First-principles data

## spinel ZnMn₂O₄
vdW-DF2 results
lattice constant a: 5.835 Å
lattice constant c: 9.615 Å
expt.: a = 8.092 Å (tetragonally distorted spinel)

## hexagonal ReB₄ (P6₃/mmc)
revTPSS results
lattice constant a: 2.908 Å
lattice constant c: 10.800 Å
expt.: a = 2.93, c = 10.815 Å (hexagonal, puckered boron layers linked by B2 dumbbells, 300 K, synchrotron powder XRD)

## ilmenite-type NiTiO₃
HSEsol results
lattice constant a: 4.981 Å
lattice constant c: 13.615 Å
expt.: a = 5.028, c = 13.812 Å (powder, X-ray diffraction)

## fcc Ca
B3LYP results
lattice constant a: 5.580 Å
expt.: a = 5.582 Å (face-centered cubic, 298 K)

## BaTiSi3O9 (P-6c2)
r2SCAN0 results
lattice constant a: 6.620 Å
lattice constant c: 9.736 Å
expt.: a = 6.61, c = 9.73 Å

## monoclinic CuNb₃O₈ (P2₁/c)
r2SCAN+D4 results
lattice constant a: 7.500 Å
lattice constant b: 5.038 Å
lattice constant c: 15.274 Å
cell angle β: 107.41 degrees
expt.: a = 7.536 Å (powder X-ray diffraction, on the paper's own axes)

## CaCl2-type CaBr2 (Pnnm)
r2SCAN+D3 results
lattice constant a: 6.504 Å
lattice constant b: 6.900 Å
lattice constant c: 4.304 Å
expt.: a = 6.584, b = 6.871, c = 4.342 Å (diffraction, on the paper's own axes)

## K2EuSiSe5 (P21/c)
HSEsol results
lattice constant a: 11.562 Å
lattice constant b: 9.825 Å
lattice constant c: 8.857 Å
cell angle β: 91.69 degrees

## rock-salt EuTe
vdW-DF2 results
lattice constant a: 6.740 Å
expt.: a = 6.594 Å

## braunite (Mn₇SiO₁₂)
revPBE+D3 results
remark: D3 may have made this false
lattice constant a: 9.558 Å
lattice constant c: 18.731 Å
expt.: a = 9.426, c = 18.696 Å (diffraction)

## corundum-type Ti2O3 (R-3c)
r2SCAN+rVV10 results
lattice constant a: 5.085 Å
lattice constant c: 13.723 Å
expt.: a = 5.126, c = 13.878 Å (diffraction)

## Cd2SiO4 (Fddd)
r2SCANh results
lattice constant a: 6.005 Å
lattice constant b: 9.799 Å
lattice constant c: 11.830 Å
expt.: a = 6.011 Å (single crystal, single-crystal X-ray diffraction, on the paper's own axes)

## LiInS2 (Pna21)
MS2 results
lattice constant a: 6.915 Å
lattice constant b: 8.058 Å
lattice constant c: 6.511 Å
expt.: a = 6.874, b = 8.033, c = 6.462 Å (orthorhombic wurtzite-type (beta-NaFeO2 type), Pna21 setting, X-ray diffraction, on the paper's own axes)

## tetragonal GdC₂ (I4/mmm)
LDA results
lattice constant a: 3.632 Å
lattice constant c: 6.169 Å
expt.: a = 3.718, c = 6.275 Å (α, tetragonal CaC2 type)

## MgO
r2SCAN+rVV10 results
lattice constant a: 4.195 Å
expt.: a = 4.2 Å (fcc)

## monoclinic Li₂CO₃
r2SCAN+D4 results
lattice constant a: 8.316 Å
lattice constant b: 4.965 Å
lattice constant c: 6.079 Å
cell angle β: 114.34 degrees
expt.: a = 8.345, b = 4.975, c = 6.16 Å (4 K, neutron powder diffraction, on the paper's own axes)

## monoclinic GeP (C2/m)
HSE results
remark: it relaxed far from the starting structure
lattice constant a: 17.117 Å
lattice constant b: 3.616 Å
lattice constant c: 9.912 Å
cell angle β: 110.18 degrees
expt.: a = 15.14, b = 3.638, c = 9.19 Å (on the paper's own axes)

## Pb2O3 (P21/c)
revTPSS results
lattice constant a: 7.594 Å
lattice constant b: 5.694 Å
lattice constant c: 7.861 Å
cell angle β: 112.94 degrees

## rhombohedral Li₂MoO₄ (R-3)
vdW-DF-cx results
lattice constant a: 14.429 Å
lattice constant c: 9.636 Å
expt.: a = 14.338, c = 9.588 Å

## monoclinic InSb₂S₄Cl (C2/m)
RPBE results
remark: it relaxed far from the starting structure
lattice constant a: 23.010 Å
lattice constant b: 3.922 Å
lattice constant c: 15.038 Å
cell angle β: 128.22 degrees
expt.: a = 19.877, b = 3.852, c = 11.484 Å (293 K, X-ray diffraction, on the paper's own axes)

## Na5Al3F14 (P4/mnc)
rev-vdW-DF2 results
lattice constant a: 7.031 Å
lattice constant c: 10.468 Å
expt.: a = 7.014, c = 10.402 Å (chiolite, single crystal, 298 K, X-ray diffraction)

## rock-salt PbSe (Fm-3m)
r2SCAN0 results
lattice constant a: 6.157 Å
expt.: a = 6.127 Å (NaCl type, 300 K)

## delta-YH₂ (Fm-3m)
revPBE results
lattice constant a: 5.235 Å
expt.: a = 5.21 Å (β (fluorite), 300 K)

## YbB6 (Pm-3m)
B3LYP results
lattice constant a: 4.148 Å
expt.: a = 4.13 Å (D2_1 (CaB6 type))